{"compound": "KAuTe", "space_group": "#187", "method": "r²SCAN", "volume [Å³/atom]": 31.7, "experimental value": "KAuTe (P63/mmc): volume = 30.36 Å³/atom (diffraction)"}
{"compound": "LiBa3", "space_group": "Pm-3m", "method": "r²SCAN", "volume [Å³/atom]": 55.6}